Calculated properties

When Li3NbSe2Te2 (Cmm2) is calculated with LDA (remark: doubtful: it includes the strain energy of another functional's geometry), the energy of formation is -0.8 eV per atom.
We ran HSE06 on Pd3PtSn4 (Pm) and found that its calculated band gap is 0.0 eV.
We ran OFR2 on PbSiSn2 (I-42d) (+2% uniaxial deformation along [110]) and found that its calculated band gap is 0.0 eV.
When Pb4S4SeZn (R3m) is calculated with MACE-MPA-0 (machine-learned potential), the volume is 33 Å³ per atom.
When AlGeN2Ti4 (P-6m2) is calculated with SOGGA11, the energy of formation is -1.2 eV per atom.
We ran PBEsol+D3(BJ) on Li2S (Pnma) (-1% biaxial strain in the (100) plane) and found that its calculated band gap is 3.8 eV.
When H6IrLa (R-3m) (biaxially strained by +2.4% in the (11-20) plane) is calculated with r2SCAN+D3(BJ), the volume is 10 Å³ per atom.
When Al2As3In3P2 (R3m) (biaxially strained by -1% in the (0001) plane) is calculated with GGA-PBEsol, the volume is 25 Å³ per atom.
We ran evGW0@r2SCAN on BaO6SnTe (P-6c2) and found that its calculated smallest direct gap is 5.685 eV.
We ran r²SCAN on Zn5Ge (C2/m) (on the lattice of Pd5Ge) and found that its lowest optical phonon at the zone centre (negative if imaginary) is -69.49 cm⁻¹.
When AlInLi2S3Se (Cm) is calculated with HSE06, the mean distance from Se to its 4 nearest neighbours is 2.502 Å and the mean distance from S to its 4 nearest neighbours is 2.401 Å.
When AlMn2Si2 (P-3m1) is calculated with GGA-PBEsol (remark: not the ground state), the density of states within about 0.2 eV of the Fermi level is 0.759 states/eV per atom, the spin polarisation near the Fermi level is -29.09 %, the shear modulus (Hill average) is 47.36 GPa, the Young's modulus (Hill average) is 125.5 GPa, the elastic constant C11 is 187.7 GPa and the elastic constant C12 is 81.53 GPa.
We ran HSE06 on TiWPt6 (P-6m2) and found that its volume is 15 Å³ per atom.
We ran LDA on rock-salt lanthanum monoselenide and found that its bulk modulus is 83 GPa. As measured, it has a bulk modulus of 74 GPa (powder, synchrotron X-ray diffraction in a diamond anvil cell).
When AgAuCl6SnSr (R3) is calculated with r²SCAN, the energy of formation is -1.3 eV per atom.
We ran HSE06 on CdZn4S3Te2 (R3m) (-1.5% biaxial strain in the (11-20) plane) and found that its lowest optical phonon at the zone centre (negative if imaginary) is 27.82 cm⁻¹.